Fe(111) slab (space group Fm-3m), 13.8 Å slab | PBEsol (remark: doubtful) | vacuum work function: 5.28 eV; vs expt.: Fe (Im-3m): work function = 4.81 eV ((111) face)
ordered AlAs0.5P0.5 (space group P3m1) | LDA | lattice parameter along the a axis: 3.911 angstrom | lattice parameter c: 12.86 angstrom | mass per unit volume: 3.118 g cm⁻³ | mean nearest-neighbour distance: 2.387 angstrom | shortest nearest-neighbor distance: 2.365 angstrom
MoSeTe (space group C2/m), freestanding sheet, 2-layer slab | optB86b-vdW | computed minimum direct band gap: 1.033 eV
iridium palladium germanide (IrPdGe) (space group P4/nmm), (100)-oriented surface, 9.6 Å slab | RPBE (remark: doubtful: it includes the strain energy of another functional's geometry) | γ_surf: 1.27 J/m2